Al2PAs in P-4m2; DFT-PBE; unit-cell edge length a: 3.975 Å; cell length c: 11.22 Å; mass density: 2.995 g/cm^3; avg. NN distance rNN: 2.425 Å
AlBiFe2O6 in R3, #146, keeping the TiBiFe2O6 lattice; DFT-r2SCAN; magnetization M: 0.00 Bohr magnetons per atom
TiV2NbO8 in Pmmm, #47; DFT-PBE; volume: 10.7 Å³ per atom
Ba2SrZr3O9 in P4/mmm, #123; DFT-r2SCAN; average electron effective mass: 0.52 m0
CuBiSCl2 in Cmcm, #63; MS2 (remark: doubtful: it includes the strain energy of another functional's geometry); formation energy per atom: -0.56 eV atom⁻¹
naquite (iron monosilicide), +2.4% [001] uniaxial strain; GW (G₀W₀@PBEsol) (remark: doubtful: the step to a band edge, which was taken from another method's bands, may not hold here); calculated band gap: 0.15 eV [lab value: unstrained FeSi (cubic, P213): band gap 0.06 eV (approximate, below 100 K; gap closes at higher temperature)]
GeSiO4 in P321, #150, at a pressure of 9 GPa; vdW-DF-cx; hole conductivity effective mass (directional harmonic mean): 1.750 m0
CdMg4S5 in R3m, #160; DFT-PBEsol; average electron effective mass: 0.24 m0
manganese pyrophosphate (Mn2P2O7) in P21/c, #14; DFT-HSE06 (remark: not the ground state); calculated band gap: 4.61 eV
Ag2CdTiO4 in P-3m1; DFT-PBEsol; formation energy per atom: -1.21 eV atom⁻¹
TiGeO4 in Pmmm, #47, -1% [100] uniaxial strain; rigid-ion Morse (force field); elastic strain energy: 1.325 meV/atom; σ_uniaxial (tensile > 0): -4.306 GPa
Sc2InAlN4 in P2/m, #10; MACE-MPA-0 (machine-learned potential); Voigt–Reuss–Hill shear modulus: 124.3 GPa; Young's modulus E in the Hill approximation: 311.1 GPa; ν_VRH: 0.251; longitudinal sound speed in the polycrystalline material: 8.314 km s⁻¹; speed of sound (shear waves, polycrystal): 4.794 km s⁻¹; Debye temperature ΘD from the average sound velocity: 711.7 K
Al3PAsSb in P3m1, #156; DFT-PBE; hole conductivity effective mass (directional harmonic mean): 0.243 m0; Voigt–Reuss–Hill shear modulus: 36.91 GPa; Young's modulus E in the Hill approximation: 92.70 GPa; elastic tensor component C11: 117.7 GPa; elastic tensor component C12: 37.54 GPa
In3GaSe4 in P3m1; r2SCAN+D4; hole conductivity effective mass (directional harmonic mean): 0.212 m0
Fe2CoPt in Amm2, #38, uniaxially strained by +3% along [001], zero transverse strain; DFT-PBE; DOS within ~0.4 eV of EF: 1.021 states/eV per atom; spin polarization P close to the Fermi level: -57.97 %; largest on-site spin moment: 2.887 Bohr magnetons; elastic strain energy: 7.600 meV/atom; σ_uniaxial (tensile > 0): 6.084 GPa
gamma-titanium monohydride in P42/mmc, #131, +2.4% (001) biaxial strain; DFT-r2SCAN; unit-cell edge length a: 3.021 Å; cell length c: 4.462 Å; mass density: 3.987 g/cm^3; avg. NN distance rNN: 1.878 Å; shortest Ti–X distance (X in the first shell): 1.878 Å; longest Ti–X distance (X = first-shell neighbor): 1.878 Å
NiAgCu2 in P2, #3, +4.5% (001) biaxial strain; DFT-PBEsol; longest Cu–X distance (X = first-shell neighbor): 2.824 Å; strain perpendicular to the (001) plane: -3.416 %
WMo3Se8 in Imm2, #44; rev-vdW-DF2; mass density: 7.439 g/cm^3; avg. NN distance rNN: 2.541 Å; unit-cell edge length a: 3.303 Å; lattice parameter b: 26.07 Å; cell length c: 5.721 Å; Se-site bond length averaged over the 3 nearest neighbours: 2.541 Å
CuSe in Fm-3m; PBE+D3(BJ); DOS within ~0.2 eV of EF: 0.503 states/eV per atom; ⟨vF⟩: 8.424 10⁵ m/s
Rb2CuMnF6 in Fm-3m; PBE+U; largest on-site spin moment: 4.530 Bohr magnetons
Ba2HfS4 in I4/mmm, #139, -0.75% (100) biaxial strain; PET-MAD-S 1.6 (machine-learned potential); volume: 27.2 Å³ per atom
Al4P2BiSb in Pmm2, #25; PET-OMAD-S (machine-learned potential); volume: 24.9 Å³ per atom
hexagonal Mg2Ni; SevenNet-0 (machine-learned potential); volume: 17.1 Å³ per atom [lab value: volume 17.17 Å³/atom (diffraction)]
WMoS3Se in P3m1, #156; DFT (LDA); volume: 17.6 Å³ per atom